Computed values

GaGeO2 (R3m, No. 160) was studied in linear response in r²SCAN, where its λ_ep equals 0.81.

Within linear response in r²SCAN, ordered Hf0.75Zr0.25N (P-6m2, No. 187) is found to have a λ_ep of 0.143.

Within linear response in r²SCAN, Ti3C2N (P-3m1, No. 164) is found to have a λ_ep of 0.32.

Within linear response in PBEsol, Ti2GaN MAX phase is found to have a λ_ep of 0.26.

Within linear response in r²SCAN, rock-salt ScS (Fm-3m) is found to have a λ_ep of 0.89. In the lab, ScS (Fm-3m) shows an electron–phonon coupling constant of 0.61 (rocksalt, ceramic, by McMillan's formula, specific heat with McMillan formula).

In4SbS3 (I4/mmm, No. 139) was studied in linear response in PBEsol, where its λ_ep equals 0.94.

Within linear response in r²SCAN, Mg3TiNi2 (Fd-3m, No. 227) is found to have a λ_ep of 0.19.

Within linear response in r²SCAN, rocksalt hafnium nitride is found to have a λ_ep of 0.96.

Within linear response in r²SCAN, Ti2NbC (C2/m, No. 12) is found to have a λ_ep of 0.661.

Within linear response in r²SCAN, NaSc2S3 (C2/m, No. 12) (spin-orbit: if heavy) is found to have a λ_ep of 0.34.

Within linear response in r²SCAN, ZnAl2 (P-3m1, No. 164) is found to have a λ_ep of 0.47.

Sc2ZnN (Cmcm, No. 63) was studied in linear response in r²SCAN, where its λ_ep equals 0.35.